Compound & Space group & System & Functional & Remark & Result & observed \\
\hline
ScPt$_2$Ga & Cmcm, no. 63 & - & DFT-HSE06 & - & E$_f$ -1.20 eV per atom & - \\
RaCr$_2$Bi$_2$ & I4/mmm, no. 139 & - & DFT-r2SCAN & - & cell length a 4.878 Å; c-axis lattice parameter 12.72 Å; mass density 8.207 g cm⁻³; ⟨d$_{NN}$⟩ 3.043 Å; shortest Ra nearest-neighbour distance 3.857 Å; d$_{max}$ from Ra to its first coordination shell 4.008 Å & - \\
TiCu$_3$ & Pm-3m, no. 221 & - & DFT-PBEsol & without LO-TO splitting & top zone-centre optical mode 239 1/cm & - \\
Sc$_2$BiSbO$_8$ & Cmmm, no. 65 & - & DFT-r2SCAN & - & E$_f$ -2.39 eV per atom & - \\
CsScSe$_2$ & C2/c, no. 15 & - & DFT-PBEsol & doubtful: two programs disagree under PBEsol & average electron effective mass 1.45 m_e & - \\
CoPt$_2$Cu$_2$Al & Fmm2, no. 42 & - & DFT-PBEsol & - & mean atomic volume 13.3 A^3/atom & - \\
Al$_7$P$_3$As$_3$Sb & Imm2, no. 44 & - & DFT-PBEsol & - & E$_f$ -0.42 eV per atom & - \\
Cd4HgSe2Te3 & R3m & - & PET-OMAD-S (machine-learned potential) & - & B$_0$ 44 GPa & - \\
C$_3$H$_5$N$_9$ & P-1, no. 2 & - & r²SCAN+D3(BJ) & - & mean atomic volume 9.6 A^3/atom & volume 9.92 Å³/atom (150 K, diffraction) \\
CoNi$_2$Al & P4/mmm, no. 123 & on the lattice of CoNi2Ga & AM05 & - & density of electronic states g(E) within roughly 0.2 eV on either side of the Fermi level 1.131 states/eV per atom; average band velocity magnitude at E$_F$ 2.067 10⁵ m/s; electron spin polarization in an energy window around E$_F$ -57.34 %; maximum atom-resolved spin moment 1.027 μB & - \\
RbLiMoO$_4$ & P31c, no. 159 & - & MACE-MPA-0+D3(BJ) (machine-learned potential) & - & mean atomic volume 18.3 A^3/atom & - \\
C$_{10}$H$_{24}$Cu$_2$N$_4$O$_8$ & P-1, no. 2 & - & rVV10 & not the ground state & wavenumber of the lowest-lying optical phonon at the Brillouin zone centre (negative if imaginary) 57.26 1/cm & - \\